Compound, Symmetry, System, Theory, Remark, Result, measured
bismuth sulfide Bi₂S₃, R3̄m, "+1.5% biaxial strain in the (0001) plane, other dimensions held", optB88-vdW, -, lowest optical phonon at the zone centre (negative if imaginary) 39.62 cm⁻¹, -
InGaPAs, P3m1, "+2.25% uniaxial strain along [0001], other dimensions held", PET-OMAD-S (machine-learned potential), -, "energy relative to the unstrained cell 5.156 meV/atom; uniaxial stress, positive in tension 2.974 GPa", -
potassium manganese fluoride K₂MnF₄, I4/mmm, +1.5% uniaxial strain along [110], DFT-PBEsol, -, lattice constant a 4.193 Å; lattice constant c 13.07 Å; density 3.024 g/cm³; mean distance to the nearest neighbour 2.225 Å; shortest distance from Mn to its first shell of neighbours 2.090 Å; longest distance from Mn to its first shell of neighbours 2.096 Å, "unstrained K2MnF4 (K2NiF4 type, I4/mmm): density 3 g/cm³ (pycnometry); unstrained K2MnF4 (tetragonal, I4/mmm): a = 4.2 Å (X-ray powder diffraction)"
Mg₂GeZnS₄, P4mm, -, DFT-PBE, -, density of states within about 0.2 eV of the Fermi level 0.049 states/eV per atom, -
platinum nickel silicide PtNiSi₂, Pmc2₁, +1.2% uniaxial strain along [010], SCAN, -, density of states within about 0.2 eV of the Fermi level 0.254 states/eV per atom, -
HgNBr, P2₁/c, at 4 GPa, DFT-r2SCAN, -, lattice constant a 6.019 Å; lattice constant b 7.963 Å; lattice constant c 7.159 Å; density 6.759 g/cm³; mean distance to the nearest neighbour 2.093 Å; mean distance from the Br site to its first shell of neighbours 2.442 Å, -
MnPd₂Al intermetallic, I4/mmm, -, DFT-PBEsol, not the ground state, magnetic moment 0.0 μB per atom, -
Al₃In₃P₂As₄, Cm, "+1.6% biaxial strain in the (010) plane, other dimensions held", PBEsol+D3, -, electron effective mass 0.07 electron masses, -
Pt4GeSi3, Pm, at 16 GPa, DFT-r2SCAN, -, computed band gap 0.0 eV, -
cobalt nickel silicide CoNi₃Si₈, C2/m, -, GFN1-xTB (tight binding), -, volume 15 Å³ per atom, -
lithium cobalt gallium oxide LiCo₂GaO₄, C2/m, at 4 GPa, DFT-PBE, -, computed band gap 0.0 eV, -
Li₅AsO, F4̄3m, -, DFT-PBEsol, -, volume 15 Å³ per atom, -
Pb₃Sn intermetallic, C2/m, -, WC, without LO-TO splitting, highest zone-center phonon 99 cm⁻¹, -
YScInN3, Imm2, -, DFT-r2SCAN, -, volume 13 Å³ per atom, -
HfSiC₂, R3m, -, PET-OMAD-S (machine-learned potential), -, lowest optical phonon at the zone centre (negative if imaginary) 129.0 cm⁻¹, -
ordered W₀.₅Mo₀.₅N, Pmm2, -, DFT-PBEsol, -, density of states within about 0.2 eV of the Fermi level 0.508 states/eV per atom; mean Fermi velocity 5.595 10⁵ m/s, -
copper indium selenide CuInSe₂, P3m1, +2% biaxial strain in the (0001) plane, vdW-DF-cx, -, lowest optical phonon at the zone centre (negative if imaginary) 32.84 cm⁻¹, -
Co₃PtNi₃ intermetallic, R3m, -1% uniaxial strain along [0001], DFT-PBEsol, -, mean transverse strain 0.226 %, -
TiNbCuRuAl4, P-4m2, +3% uniaxial strain along [100], PET-OMAD-S (machine-learned potential), -, "energy relative to the unstrained cell 1.320 meV/atom; uniaxial stress, positive in tension 0.552 GPa", -
Ni2CuIn, Amm2, -, DFT (LDA), -, density of states within about 0.2 eV of the Fermi level 0.463 states/eV per atom, -
Sn₂SiGeSe₈, P1̄, -, revPBE, -, density of states within about 0.4 eV of the Fermi level 0.239 states/eV per atom, -
D022 TaAl3, I4/mmm, -, DFT-PBEsol, -, volume 16 Å³ per atom, "volume 15.75 Å³/atom (293 K, diffraction)"
wurtzite BN, -, -, DFT-PBEsol, -, mean electronic relative permittivity 4.649; long-wavelength refractive index (mean over directions) 2.156; birefringence (extraordinary less ordinary index) 0.037, "BN (F-43m): electronic permittivity 4.5; BN (hexagonal layered (hBN), P63/mmc): size of the birefringence 0.9 (single crystal, at 250 nm, optically negative, imaging spectroscopic ellipsometry); BN (zinc blende, F-43m): refractive index 2.1 (300 K, infrared)"
FePdPt₂ intermetallic, P4/mmm, -, DFT-PBEsol, not the ground state, density of states within about 0.2 eV of the Fermi level 1.139 states/eV per atom; mean Fermi velocity 2.821 10⁵ m/s; spin polarisation near the Fermi level -42.22 %; largest spin moment on one atom 3.193 μB, -